Simulation summary

Compound  Symmetry  Case  experiment  Theory  Remark  Result
V₂Mn₃Al  Cmmm, #65  +0.8% uniaxial strain along [100]  -  PBEsol+DMFT  -  maximum long-time d-shell magnetic moment in the paramagnetic phase 1.076 μB; highest instantaneous on-site magnetic moment of the d electrons 2.293 μB; quasiparticle mass enhancement 2.180
CuBi₂MnO₆  C2/m, #12  -  -  DFT (r2SCAN)  not the ground state; without LO-TO splitting  maximum zone-center phonon frequency (no LO-TO splitting) 646 1/cm
Zr5Mo2  I4/mmm  -  -  OFR2  -  computed VBM–CBM gap 0.00 eV
RbNaIn2Si2  P4mm  -  -  PET-MAD-S 1.6 (machine-learned potential)  -  elastic constant C44 11.95 GPa; Poisson's ratio (Voigt–Reuss–Hill average) 0.266; longitudinal sound speed in the polycrystalline material 3.202 km/s; transverse sound velocity v_t of the polycrystalline aggregate 1.807 km/s; Debye temperature from elastic constants 195.8 K
MgLaPd₂Ge  I-4m2, #119  -  -  MACE-MPA-0 (machine-learned potential)  -  elastic constant C44 22.28 GPa; Poisson's ratio (Voigt–Reuss–Hill average) 0.411; longitudinal sound speed in the polycrystalline material 3.612 km/s; transverse sound velocity v_t of the polycrystalline aggregate 1.402 km/s; Debye temperature from elastic constants 172.6 K
LaCuPb  P6₃mc, #186  -  -  WC  -  density of electronic states g(E) within roughly 0.2 eV on either side of the Fermi level 0.195 states/eV per atom
Y₂ScInN₄  P4mm, #99  +2% biaxial strain in the (001) plane, other dimensions held  -  DFT (r2SCAN)  -  average distance from each atom to its closest neighbor 2.286 angstrom; d_min(Sc–first shell) 2.206 angstrom; d_max from Sc to its first coordination shell 2.437 angstrom
Sb₅AlN₃P₃  P3m1, #156  -  -  DFT (r2SCAN)  without LO-TO splitting  maximum zone-center phonon frequency (no LO-TO splitting) 651 1/cm
MgPb₂Sn₂S₅  R3m, #160  -  -  optB86b-vdW  -  density of electronic states g(E) within roughly 0.2 eV on either side of the Fermi level 0.020 states/eV per atom
CdSn₄Te₅  I4/mmm, #139  -  -  rMS-RPBEl  -  atomic volume 31.2 A^3/atom
MgHgTe2  Pmn21  -  -  hybrid DFT (HSE06)  -  d_max from Hg to its first coordination shell 2.850 angstrom
Na₂ThCl₆  P-31m, #162  -  -  rVV10  -  ΔH_f -2.21 eV per atom
BaMg₂AgAu  I4mm, #107  -  -  DFT (PBEsol)  -  elastic constant C33 67.68 GPa; elastic constant C44 21.01 GPa; ħω_p (directional average) 4.683 eV; basal-plane Drude plasma energy ħω_p 4.806 eV; Drude ħω_p (c-axis component) 4.425 eV; bulk resistivity × MFP, directional mean 15.57 10⁻¹⁶ Ω m²
Ti₂Pt₂PbSi  R3m, #160  -  -  DFT (PBEsol)  -  conduction-band effective mass 1.04 m_0
LaYGaZn  F-43m, #216  on the lattice of LaYGaAl  -  hybrid DFT (HSE06)  -  computed VBM–CBM gap 0.00 eV
alpha-CdSO₄  -  -  -  PET-OMAD-S (machine-learned potential)  -  Voigt–Reuss–Hill shear modulus 25.81 GPa; Young's modulus E in the Hill approximation 67.61 GPa; Poisson's ratio (Voigt–Reuss–Hill average) 0.310; longitudinal sound speed in the polycrystalline material 4.472 km/s; transverse sound velocity v_t of the polycrystalline aggregate 2.348 km/s; Debye temperature from elastic constants 338.5 K
LiAg₃I₄  I-42m, #121  +3% biaxial strain in the (001) plane  -  DFT (r2SCAN)  -  (001) out-of-plane strain -4.967 %
Sr2Sc3InO8  Cm  +1.5% biaxial strain in the (100) plane  -  DFT (r2SCAN)  -  strain-induced change in total energy 4.805 meV/atom; half-trace of the in-plane stress tensor (compression negative) 3.932 GPa
Pb₂CdSn₃Te₆  C2/m, #12  -  -  MS0  -  atomic volume 31.6 A^3/atom
Rb₂TlAsO₄  Imm2, #44  -  -  hybrid DFT (HSE06)  -  computed minimum direct energy gap 4.920 eV
ZrNbWN₃  P-3m1, #164  -  -  vdW-DF  -  density of electronic states g(E) within roughly 0.4 eV on either side of the Fermi level 0.373 states/eV per atom
Ti₃W₂  R-3m, #166  -  -  DFT (r2SCAN)  -  lowest zone-center optical phonon frequency (negative if imaginary) 117.4 1/cm
Ba₂CoAl  R3m, #160  on the lattice of Ba2CoGa  -  DFT (PBEsol)  -  density of electronic states g(E) within roughly 0.2 eV on either side of the Fermi level 1.083 states/eV per atom; mean Fermi speed 2.182 10⁵ m/s
CaInO₆I  P312, #149  -  -  DFT (PBEsol)  -  static dielectric constant κ 10.0
GaAl₂P₂As  Imm2, #44  -  -  PET-OMAD-S+D3(BJ) (machine-learned potential)  -  ΔH_f -0.42 eV per atom
2H-NbS₂  -  +3% uniaxial strain along [11-20]  unstrained NbS2 (3-layer polytype, R3m): highest zone-centre phonon = 450 cm⁻¹ (Raman spectroscopy)  HSE06+D3(BJ)  without LO-TO splitting  maximum zone-center phonon frequency (no LO-TO splitting) 431 1/cm
Cs₂LiSb  F-43m, #216  -  -  DFT (PBEsol)  without LO-TO splitting  maximum zone-center phonon frequency (no LO-TO splitting) 159 1/cm
Cd₂Zn₄SeS₅  P1, #1  -  -  MS-B86bl  -  conduction-band effective mass 0.16 m_0
Sr₄MgCdP₂As₂  Pm, #6  -  -  hybrid DFT (HSE06)  -  atomic volume 28.2 A^3/atom
SrMgZnN2  I4mm  -  -  hybrid DFT (HSE06)  -  atomic volume 16.2 A^3/atom
Ge₄Sn  R3m, #160  -  -  GFN1-xTB (tight binding)  -  lowest zone-center optical phonon frequency (negative if imaginary) 28.46 1/cm
VW₂MoSi₈  P4/mmm, #123  -  -  PBEsol+DMFT  -  maximum long-time d-shell magnetic moment in the paramagnetic phase 0.193 μB; highest instantaneous on-site magnetic moment of the d electrons 1.811 μB; quasiparticle mass enhancement 1.116